Calculated properties

Q: What does LDA give for the Cu-Au-Sn compound CuAuSn (I4/mmm, no. 139) (+0.5% biaxial strain in the (001) plane)?
A: The DOS within ~0.2 eV of E_F is 0.304 states/eV per atom.

Task: estimate the PBEsol result for the indium gallium selenide InGaSe3 (Cc, no. 9) (remark: doubtful).
Answer: mean electronic dielectric constant ε_∞ 8.678 and zero-frequency electronic refractive index (directional average) 2.946

Task: estimate the RPA@r2SCAN result for AuSnBi (P3m1) (remark: doubtful: it includes the strain energy of another functional's geometry).
Answer: ΔH_f 0.00 eV per atom

Q: What does PET-MAD-S 1.6 (machine-learned potential) give for KRb3Pt2H4 (P-4m2) (-1.6% uniaxial strain along [100])?
A: The E_strained − E_unstrained is 0.573 meV atom⁻¹ and the uniaxial tensile stress (negative in compression) is -0.470 GPa.

Q: What does MACE-MPA-0+D3(BJ) (machine-learned potential) give for the potassium iron oxide KFeO3 (R3, no. 146) (remark: without LO-TO splitting)?
A: The maximum zone-center phonon frequency (no LO-TO splitting) is 478 cm-1.

Task: estimate the AM05 result for the magnesium mercury selenide MgHgSe2 (Pmn21, no. 31) (remark: without LO-TO splitting).
Answer: maximum zone-center phonon frequency (no LO-TO splitting) 263 cm-1

Q: What does PET-OMat-S (machine-learned potential) give for LiHgI3 (C2/m)?
A: The volume per atom is 37.7 Å³ per atom.

Q: What does HISS give for the cadmium hafnium oxide Cd6HfO8 (Fm-3m, no. 225)?
A: The theoretical electronic band gap is 2.52 eV.

Task: estimate the PBEsol result for the scandium telluride Sc2Te3 (C2/c, no. 15) (remark: without LO-TO splitting).
Answer: maximum zone-center phonon frequency (no LO-TO splitting) 253 cm-1

Task: estimate the BEEF-vdW result for the strontium molybdenum fluoride SrMoF6 (P312, no. 149).
Answer: total magnetic moment per atom 0.25 Bohr magnetons per atom

Task: estimate the HSE06 result for the tin silicide SnSi7 (Amm2, no. 38) (+2.25% uniaxial strain along [001], other dimensions held).
Answer: theoretical smallest direct gap 0.985 eV

Q: What does r²SCAN give for Ag2GeSiSe4 (Fmm2, no. 42)?
A: The electron effective mass m* is 0.32 mₑ.

Q: What does r²SCAN give for AlBN2 (Pmc21, no. 26) (-1% biaxial strain in the (001) plane)?
A: The volume per atom is 7.9 Å³ per atom.

Experiment gives Ir3Ta (Pm-3m) a volume of 14.70 Å³/atom (diffraction).
Task: estimate the LDA result for Cu3Au-type Ir3Ta.
Answer: volume per atom 14.3 Å³ per atom

Q: What does DD-PBE0 give for Al3As2Sb (I-4m2)?
A: The theoretical smallest direct gap is 1.657 eV.

Task: estimate the HSE06 result for half-Heusler BiNiSc.
Answer: theoretical electronic band gap 0.26 eV